Calculated properties

Calculations on trigonal Ti<sub>2</sub>SiWC<sub>4</sub> in P3m1 with PBEsol (remark: without LO-TO splitting) yield a highest Γ-point phonon frequency of 755 cm^-1.
Calculations on Ni2CoPb in F-43m with SevenNet-0 (machine-learned potential) (remark: without LO-TO splitting) yield a highest Γ-point phonon frequency of 168 cm^-1.
With PBEsol, we obtain for tetragonal AlNb<sub>2</sub>V<sub>3</sub> in P4/mmm (remark: without LO-TO splitting) a highest Γ-point phonon frequency of 339 cm^-1.
With MACE-MPA-0 (machine-learned potential), we obtain for Sr2In6Si in P-3m1 (remark: without LO-TO splitting) a highest Γ-point phonon frequency of 186 cm^-1.
With PBEsol, we obtain for LiNO3 in R-3c (remark: without LO-TO splitting) a highest Γ-point phonon frequency of 1410 cm^-1. As measured, it has a highest zone-centre phonon of 1385 cm⁻¹ (single crystal, polarized Raman spectroscopy).
Calculations on tetragonal ScAu<sub>2</sub>AsSe<sub>4</sub> in I-4 with PET-OMat-S (machine-learned potential) (remark: without LO-TO splitting) yield a highest Γ-point phonon frequency of 248 cm^-1.
Calculations on trigonal Mn<sub>2</sub>HfCa<sub>3</sub>O<sub>9</sub> in P-3m1 with SevenNet-l3i5 (machine-learned potential) (remark: without LO-TO splitting) yield a highest Γ-point phonon frequency of 852 cm^-1.
Calculations on hexagonal Cu<sub>3</sub>Ru<sub>2</sub>Y in P6/mmm with PET-OMat-S (machine-learned potential) (remark: without LO-TO splitting) yield a highest Γ-point phonon frequency of 291 cm^-1.
With PET-OMat-S (machine-learned potential), we obtain for tetragonal SnPb<sub>2</sub>SiP<sub>4</sub> in I-4 (remark: without LO-TO splitting) a highest Γ-point phonon frequency of 454 cm^-1.
Calculations on tetragonal NiPd<sub>2</sub>SiGe<sub>2</sub> in P-4m2 with MACE-MPA-0 (machine-learned potential) (remark: without LO-TO splitting) yield a highest Γ-point phonon frequency of 266 cm^-1.
Calculations on rhombohedral InLaS<sub>2</sub> in R-3m with PBEsol (remark: without LO-TO splitting) yield a highest Γ-point phonon frequency of 234 cm^-1.
Calculations on tetragonal HfScP<sub>2</sub> in P4/mmm with PET-OMAD-S (machine-learned potential) (remark: without LO-TO splitting) yield a highest Γ-point phonon frequency of 365 cm^-1.
With SevenNet-0 (machine-learned potential), we obtain for tetragonal Rh<sub>2</sub>MnSb in I4/mmm (remark: doubtful: it relaxed to a cell whose proportions differ from the given one's by over 8%; without LO-TO splitting) a highest Γ-point phonon frequency of 175 cm^-1.
Calculations on MgZn5Se6 in P-62m with SG4 (remark: without LO-TO splitting) yield a highest Γ-point phonon frequency of 303 cm^-1.
With PBEsol, we obtain for CmCl3 in P63/m (+2.4% shear strain between [11-20] and [1-100]) (remark: without LO-TO splitting) a highest Γ-point phonon frequency of 261 cm^-1.
With r2SCAN, we obtain for orthorhombic NbTaAs<sub>2</sub> in Imm2 (biaxially strained by +1.2% in the (001) plane) (remark: without LO-TO splitting) a highest Γ-point phonon frequency of 259 cm^-1.
Calculations on tetragonal CrMn<sub>4</sub>Si<sub>3</sub> in I4/mcm with SevenNet-0 (machine-learned potential) (remark: without LO-TO splitting) yield a highest Γ-point phonon frequency of 556 cm^-1.
Calculations on orthorhombic C<sub>6</sub>H<sub>10</sub>N<sub>2</sub>O<sub>4</sub> in Ibam (external pressure of 3 GPa) with rVV10 (remark: without LO-TO splitting) yield a highest Γ-point phonon frequency of 3142 cm^-1.
Calculations on monoclinic Bi<sub>5</sub>GeS<sub>5</sub> in C2/m with PET-OMat-S (machine-learned potential) (remark: without LO-TO splitting) yield a highest Γ-point phonon frequency of 221 cm^-1.
With MACE-MPA-0 (machine-learned potential), we obtain for tetragonal Ga<sub>2</sub>IrHf<sub>5</sub> in I4/mmm (remark: without LO-TO splitting) a highest Γ-point phonon frequency of 164 cm^-1.
Calculations on tetragonal GaPtSc<sub>2</sub> in P4/mmm with PBEsol (remark: without LO-TO splitting) yield a highest Γ-point phonon frequency of 282 cm^-1.
With PBEsol, we obtain for monoclinic GaSr<sub>2</sub>P<sub>2</sub>O<sub>8</sub>F<sub>2</sub> in P2<sub>1</sub>/c (+1.5% biaxial strain parallel to (001), zero out-of-plane strain) (remark: without LO-TO splitting) a highest Γ-point phonon frequency of 1035 cm^-1.
With rVV10, we obtain for monoclinic C<sub>28</sub>H<sub>22</sub>O<sub>2</sub>S<sub>4</sub> in P2<sub>1</sub>/c (external pressure of 1.5 GPa) (remark: without LO-TO splitting) a highest Γ-point phonon frequency of 3171 cm^-1.
With EAM (force field), we obtain for tetragonal Au<sub>2</sub>Ag<sub>7</sub> in I4/mmm (remark: without LO-TO splitting) a highest Γ-point phonon frequency of 166 cm^-1.
Calculations on cubic Hf<sub>4</sub>Se in Pm-3m with MACE-MPA-0 (machine-learned potential) (remark: without LO-TO splitting) yield a highest Γ-point phonon frequency of 342 cm^-1.
Calculations on PtCo3Ni in R3m with EAM (force field) (remark: without LO-TO splitting) yield a highest Γ-point phonon frequency of 300 cm^-1.
Calculations on Ta3Co4Ag in P3m1 with PET-OMat-S (machine-learned potential) (remark: without LO-TO splitting) yield a highest Γ-point phonon frequency of 245 cm^-1.
Calculations on tetragonal YSb<sub>2</sub>O<sub>4</sub>Cl in P4/mmm with PBEsol (remark: without LO-TO splitting) yield a highest Γ-point phonon frequency of 552 cm^-1.
With EAM (force field), we obtain for monoclinic Ni<sub>3</sub>Cu<sub>2</sub>Co<sub>2</sub> in Cm (remark: without LO-TO splitting) a highest Γ-point phonon frequency of 288 cm^-1.
With SevenNet-l3i5 (machine-learned potential), we obtain for hexagonal PbZnCe in P6<sub>3</sub>/mmc (remark: without LO-TO splitting) a highest Γ-point phonon frequency of 149 cm^-1.
Calculations on tetragonal Ni<sub>2</sub>BeSi in P4/mmm with LDA (remark: without LO-TO splitting) yield a highest Γ-point phonon frequency of 469 cm^-1.
Calculations on trigonal Ac<sub>2</sub>SeTeF<sub>2</sub> in P-3m1 with SevenNet-l3i5 (machine-learned potential) (remark: without LO-TO splitting) yield a highest Γ-point phonon frequency of 198 cm^-1.